compound & symmetry & case & measured & method & remark & result \\
\hline
CdSn$_{2}$Te$_{3}$ & C2/c & - & - & BEEF-vdW & - & electronic DOS in a window of about ±0.4 eV centered on the Fermi energy 0.182 states/eV per atom \\
AgRaSF & P4/nmm & uniaxial strain ∥ [001]: -1.5% & - & PBEsol & - & CBM effective mass 0.26 m_e \\
HgZnPb$_{2}$Te$_{4}$ & Cmmm & - & - & r2SCAN & doubtful: the gap is so narrow that the bands may be inverted & CBM effective mass 0.18 m_e \\
NiRbCsF$_{5}$ & Imm2 & - & - & WC & - & magnetic moment per atom 0.12 μB/atom \\
ordered Zr$_{0.75}$Ti$_{0.25}$Se$_{2}$ & R$\bar{3}$m & at a pressure of 1 GPa & - & HSE06+D3(BJ) & - & calculated smallest direct gap 0.490 eV \\
InGeP & R3m & - & - & PET-OMat-S (machine-learned potential) & - & elastic modulus C$_{44}$ 11.26 GPa; ν$_{VRH}$ 0.270; v$_{L}$ (polycrystal) 3.323 km/s; polycrystalline shear wave velocity 1.865 km/s; θ$_{D}$ from the mean sound velocity 214.9 K \\
GaAl$_{4}$N$_{4}$As & I$\bar{4}$m2 & - & - & r2SCAN & - & index of refraction at 193 nm 2.628 \\
Mg$_{5}$Sr$_{2}$Si$_{3}$ & P4mm & - & - & r2SCAN & - & optical reflectivity at a wavelength of 589 nm 47.51 %; index of refraction at 589 nm 3.950; optical extinction coefficient at a wavelength of 589 nm 2.366; index of refraction at 193 nm 0.636; optical extinction coefficient at a wavelength of 193 nm 1.849 \\
W$_{7}$Ta & P4/mmm & (100) biaxial strain, ε = +1% & - & EAM (force field) & - & total energy per atom referenced to zero strain 5.116 meV per atom; mean in-plane stress (negative in compression) 5.007 GPa \\
Cu4Ag3Sn3 & P3m1 & -3% biaxial strain in the (0001) plane & - & PBEsol & - & cell volume per atom 17.9 Å³/atom \\
Sr2CoGe & R3m & -2% uniaxial strain along [0001] & - & PBEsol & - & cell volume per atom 29.5 Å³/atom \\
Ca3GdNP2 & Immm & - & - & optPBE-vdW & - & magnetic moment per atom 1.00 μB/atom \\
wurtzite cadmium monoxide & P6$_{3}$mc & initial space group Cmc21 & CdO (Fm-3m): band gap 0.84 eV (100 K, thermoreflectance) & TPSS & - & calculated E$_{gap}$ 0.00 eV \\
ordered InAs$_{0.25}$Sb$_{0.75}$ & I$\bar{4}$2m & with the lattice vectors of Ga$_{4}$AsSb$_{3}$ & - & GW (G₀W₀@HSE06) & - & calculated E$_{gap}$ 1.32 eV \\
Ni$_{2}$Ca$_{5}$Sr$_{3}$S$_{12}$ & R32 & (11$\bar{2}$0) biaxial strain, ε = -1.6% & - & PBEsol & - & calculated E$_{gap}$ 0.24 eV \\
NbZr$_{5}$C$_{5}$ & C2/m & - & - & r²SCAN+D3(BJ)-ATM & - & cell volume per atom 13.7 Å³/atom \\